How well do first-principles methods describe KAgF3 (Pnma)?

Highest zone-center phonon (calculated without LO-TO splitting): lab: 464 cm⁻¹ (powder, 123 K, Raman) | calculated: PBEsol+U 429 cm⁻¹; r²SCAN 457 cm⁻¹
Volume: lab: 16.09 Å³/atom (293 K, diffraction) | calculated: r²SCAN 16.01 Å³/atom; PET-MAD-S 1.6 (machine-learned potential) 15.88 Å³/atom; GGA-PBEsol 15.76 Å³/atom; r2SCAN+rVV10 15.54 Å³/atom; HSE 16.63 Å³/atom; GGA-PBE 16.92 Å³/atom